Computed values

[PET-OMat-S (machine-learned potential)] CrRu₂Pt₃ (space group Amm2, #38): mean atomic volume = 14.3 Å3/atom
[MACE-MPA-0 (machine-learned potential)] In₅As₂Sb₃ (space group R3̄m, #166): mean atomic volume = 26.6 Å3/atom
[PET-OMat-S (machine-learned potential)] CoTi₂Si₂ (space group P4/mbm, #127): mean atomic volume = 13.8 Å3/atom
[PBEsol] Ta₃TiNb₁₀Pd₂ (space group Pmmm, #47): mean atomic volume = 17.0 Å3/atom
[r2SCAN] LiZrCuAu3 (space group R3m): mean atomic volume = 17.4 Å3/atom
[EAM (force field)] Pd2Pt8Ag (space group C2/m): mean atomic volume = 14.9 Å3/atom
[PBEsol] Hf₂TaIr₅ (space group Pbam, #55): mean atomic volume = 15.9 Å3/atom
[r2SCAN] Ta₄WC₅ (space group C2/m, #12): mean atomic volume = 11.0 Å3/atom
[EAM (force field)] CoPt₂Ni (space group I4/mmm, #139): mean atomic volume = 12.8 Å3/atom
[PBEsol] Ta3TiRu4 (space group Im-3m): mean atomic volume = 15.2 Å3/atom
[PBEsol+D3] CsRbLi₂Cd₂Te₄ (space group C222, #21): mean atomic volume = 31.2 Å3/atom
[r2SCAN] HgZn4S3Te2 (space group Cm): mean atomic volume = 24.0 Å3/atom
[r2SCAN] Y₂Ag (space group P6̄2m, #189): mean atomic volume = 27.5 Å3/atom
[PBEsol] MoRh6Sn (space group P4/mmm): mean atomic volume = 14.4 Å3/atom
[PBEsol] Na2CdCl4 (space group Cmmm): mean atomic volume = 24.8 Å3/atom
[r2SCAN] SrZnSb₂ (space group I4/mmm, #139): mean atomic volume = 28.0 Å3/atom; vs experiment: SrZnSb2 (Pnma): volume = 28.08 Å³/atom (diffraction)